Computed values

Ba2CuAuO4 (C2/m, No. 12) | CAM-B3LYP | volume: 17.6 A^3/atom
Al5PSb4 (R3m, No. 160) | DFT (r2SCAN) | volume: 27.6 A^3/atom
AlInSi2O7 (C2, No. 5) | DFT-PBEsol | volume: 10.7 A^3/atom
Mn2AlB2 MAB phase, -1% axial strain in the [100] direction | PET-OMat-S (machine-learned potential) | volume: 9.0 A^3/atom [expt.: unstrained Mn2AlB2 (Cmmm): volume = 9.35 Å³/atom (diffraction)]
α-cristobalite GaPO4 | DFT (r2SCAN) | volume: 14.0 A^3/atom [expt.: volume = 13.89 Å³/atom (diffraction)]
TiPt2S2Se4 (P3m1), at 4 GPa | r2SCAN+D3(BJ) | volume: 19.1 A^3/atom
TaIrSi (F-43m, No. 216) | AM05 | volume: 17.0 A^3/atom [expt.: TaIrSi (Pnma): volume = 14.64 Å³/atom (diffraction)]
BaPt4Au (P-6m2, No. 187) | HSE12s | volume: 19.7 A^3/atom
Mg2Ga2Se5 (P-3m1) | rev-vdW-DF2 | volume: 23.6 A^3/atom
Sr2Au2ZnSi5 (Amm2, No. 38) | WC | volume: 19.5 A^3/atom
InSn (P4/mmm, No. 123), +1% axial strain in the [100] direction | hybrid DFT (HSE06) (remark: doubtful: the k-mesh, or the interpolation on it, may be too coarse) | volume: 27.3 A^3/atom
GeSi11 (P3m1, No. 156) | DFT (r2SCAN) | volume: 20.3 A^3/atom